With DFT (LDA), we obtain for the (110) facet of Cd2SSe (P4/mmm) (5.5 Å thick film) an electron affinity of 4.88 eV.

With PW91, we obtain for the (110) facet of chalcopyrite-type ZnSiP2 (5.7 Å thick film) an electron affinity of 5.18 eV.

With DFT-r2SCAN, we obtain for the (0001) facet of Al2S3 (R-3c) (5.4 Å thick film) an electron affinity of 3.80 eV.

Calculations on a 2D form of MoSSe (Cm) (number of layers: 3) with DFT (LDA) (remark: doubtful) yield an electron affinity of 4.51 eV.

With HSE06@PBE, we obtain for a 2D form of Ga2TeSe (R3m) (number of layers: 2) (remark: doubtful) an electron affinity of 4.24 eV.

Calculations on a 2D form of alpha-GeSe (Pnma) (number of layers: 3) with DFT (LDA) yield an electron affinity of 3.90 eV. As measured, GeSe (Pnma) has an electron affinity of 4.27 eV (ionisation energy less the band gap).

Calculations on the (001) facet of SnS2 (Fd-3m) (7.9 Å thick film) with PW91 yield an electron affinity of 5.06 eV. In experiments on SnS2 (2H polytype, hexagonal layered, P-3m1), the electron affinity is 4.16 eV (single crystal, (001) face, 300 K, IPES and XPS secondary electron cut-off).

Calculations on the (100) surface of GeSi4 (C2/m) (5.6 Å film, hydrogen-capped) with HSE06@PBE yield an electron affinity of 3.00 eV.

With DFT-PBEsol, we obtain for the (11-20) facet of InBP2 (R3m) (5.4 Å thick film) an electron affinity of 4.10 eV.

With DFT (LDA), we obtain for the (10-11) facet of TiO2 (P3_221) (3.9 Å thick film) an electron affinity of 4.89 eV. Measurements on TiO2 (rutile, P42/mnm) find an electron affinity of 3.9 eV (approximate).

With PBE+D3(BJ), we obtain for a 2D form of BiSb3Se4Te2 (Pm) (1-layer-thick film) an electron affinity of 4.62 eV.

With revPBE, we obtain for a 2D form of Si2AsP (remark: doubtful) an electron affinity of 3.74 eV.

Calculations on the (11-20) facet of Zn3MgS2Se2 (P3m1) (3.9 Å thick film) with DFT-PBEsol yield an electron affinity of 3.26 eV.

With DFT-PBEsol, we obtain for the (11-20) facet of CdSe (P6_3/mmc) (4.1 Å thick film) an electron affinity of 4.76 eV. In the lab, CdSe (P63mc) shows an electron affinity of 4.95 eV (approximate value).

Calculations on a sheet of 3R-WS2 (R3m) (2 layers) with r2SCAN+D3(BJ) (remark: doubtful) yield an electron affinity of 3.98 eV.

With WC, we obtain for the (11-20) surface of In2PSb (P3m1) (4.4 Å film) an electron affinity of 3.50 eV.

With HSE06@PBE, we obtain for the (001) facet of NbYO4 (P2/c) (5.3 Å thick film) an electron affinity of 2.38 eV.

With DFT-PBE, we obtain for a film, in (110) orientation, of BP (~11 Å thick) an electron affinity of 5.31 eV.

With HSE06@PBE, we obtain for the (010) facet of MgSnO2 (P2_1/m) (5.3 Å thick film) an electron affinity of 2.83 eV.

Calculations on a 2D form of MoWS4 (Pmma) (1-layer-thick film) with rev-vdW-DF2 yield an electron affinity of 4.06 eV.

With HSE06@PBE, we obtain for the (001) facet of cubic Na3SbS4 (7.1 Å thick film) an electron affinity of 3.85 eV.

With DFT-PBE, we obtain for the (100) facet of HfSiSe (P4/nmm) (3.6 Å thick film) an electron affinity of 4.75 eV.

Calculations on a 2D form of CdBr2 with DFT-PBEsol yield an electron affinity of 3.86 eV.

With DFT-PBEsol, we obtain for the (11-20) facet of BiNaTe2 (R3m) (10.5 Å thick film) an electron affinity of 4.00 eV.